Computed values

| compound | symmetry | case | functional | result | experiment |
|---|---|---|---|---|---|
| Ca₂NH | Fd3̄m | - | PBE | crystal density 2.45 g cm⁻³; E_coh 3.63 eV atom⁻¹ | - |
| CrPSe₃ | Cmc2₁ | - | r2SCAN | current spin polarization P (maximized over direction) 0.0 %; largest altermagnetic splitting between spin-up and spin-down bands 0.00 eV; mean altermagnetic spin-splitting energy ⟨ΔE⟩ 0.000 eV; stabilization energy of the best altermagnetic state over the best non-altermagnetic state -1.6 meV per magnetic atom | - |
| CsFeHfTe₄ | Cm | - | r2SCAN | E_form -0.7 eV atom⁻¹ | - |
| K₆Cu₂O₅ | C2/m | - | r2SCAN | volume 19 A^3/atom | - |
| TlS | R3̄m | - | r2SCAN | magnetic moment per atom 0.0 μB per atom | - |
| Pt₉B | P3̄1m | - | r2SCAN | crystal density 20.01 g cm⁻³; energy above the lowest-energy combination of other phases 31 meV atom⁻¹; E_coh 5.79 eV atom⁻¹; density of states at the Fermi level 1.15 per eV per atom | - |
| FeF2 | P-31m | - | r2SCAN+U+rVV10 | crystal density 4.37 g cm⁻³; energy above the lowest-energy combination of other phases 51 meV atom⁻¹ | FeF2 (rutile, P42/mnm): density = 4.28 g/cm³ |
| Mn₃Cr₂O₈ | R3̄m | - | r2SCAN | E_form -2.0 eV atom⁻¹ | - |
| PbRuO₃ | Fd3̄m | - | r2SCAN+rVV10 | crystal density 8.80 g cm⁻³; energy above the lowest-energy combination of other phases 66 meV atom⁻¹; E_coh 4.88 eV atom⁻¹; density of states at the Fermi level 0.37 per eV per atom | - |
| HgGeTeO₆ | P312 | - | r2SCAN | K0 132 GPa | - |
| Ca2MoN3 | C2/m | - | PBE | E_form -0.9 eV atom⁻¹ | - |
| Ba₅IrGeBi | Fmmm | - | r2SCAN | crystal density 6.34 g cm⁻³; E_coh 3.60 eV atom⁻¹ | - |
| SrZrGeO₅ | C2/c | - | r2SCAN+rVV10 | volume 14 A^3/atom | - |
| Zr₂N₂Te | I4/mmm | compare: structure | PBEsol | GGA-PBEsol atomic volume 16.94 A^3/atom; formation energy calculated with the PBEsol functional -1.453 eV atom⁻¹ | - |
| calcite-type VBO₃ | - | - | HSE06 | spin-alignment-induced bandgap narrowing in HSE06 0.18 eV; FM-state bandgap (HSE06) 2.81 eV | - |
| Na₄CuMn₅O₁₀ | C2/m | - | r2SCAN | computed energy gap 0.8 eV | - |
| LiBaCl3 | R-3c | - | r2SCAN | ε∞ (r2SCAN) 3.14 | - |
| MgInGaTe₄ | I4̄ | - | r2SCAN+rVV10 | magnetic moment per atom 0.0 μB per atom | - |
| KTP-type KGeO(PO₄) | - | - | r2SCAN | ε∞ (r2SCAN) 2.80 | - |
| Rb₃Mn₂F₇ | I4/mmm | - | r2SCAN+U | volume 17 A^3/atom | - |
| K₂SrCdBi₂ | Pmc2₁ | - | r2SCAN+rVV10 | K0 24 GPa | - |
| TlSbF₄ | P2₁/c | - | r2SCAN | volume 18 A^3/atom | volume = 18.04 Å³/atom (diffraction) |
| UIrSi | Pnma | - | r2SCAN | volume 18 A^3/atom | - |
| MgRhBi | Pnma | - | r2SCAN | crystal density 9.42 g cm⁻³; E_coh 3.44 eV atom⁻¹; density of states at the Fermi level 0.42 per eV per atom | - |
| LiCrMo₂O₈ | P2 | - | r2SCAN+U | site magnetic moment (max.) 2.39 μB; saturation magnetic polarisation Js 0.00 T; E(lowest non-FM order) − E(FM) -4 meV per magnetic atom | LiCrMo2O8 (P-1): ordered moment = 2.3 μB (for Cr, low-temperature neutron diffraction) |
| YTaCo₄Sn₂ | I4₁/amd | - | r2SCAN | E_form -0.2 eV atom⁻¹ | - |
| RbCuCoF7 | P-1 | - | r2SCAN+U | E_form -2.2 eV atom⁻¹ | - |
| V₂N | Pmmn | - | r2SCAN+D3 | site magnetic moment (max.) 0.51 μB; saturation magnetic polarisation Js 0.00 T; absolute spin polarisation at the Fermi level 0.0 %; E(lowest non-FM order) − E(FM) -8 meV per magnetic atom | - |
| La₂CoCrO₆ | P2₁/c | - | PBE | computed minimum direct energy gap 0.44 eV | - |
| ZnMnGeO₄ | Pnma | - | r2SCAN+U | E_form -1.9 eV atom⁻¹ | - |
| Li₂SrCaF₆ | Cm | - | an optimally tuned hybrid with spin-orbit coupling | computed energy gap 12.6 eV | - |
| Ti3Co3BP2 | P-62m | - | r2SCAN | K0 210 GPa | - |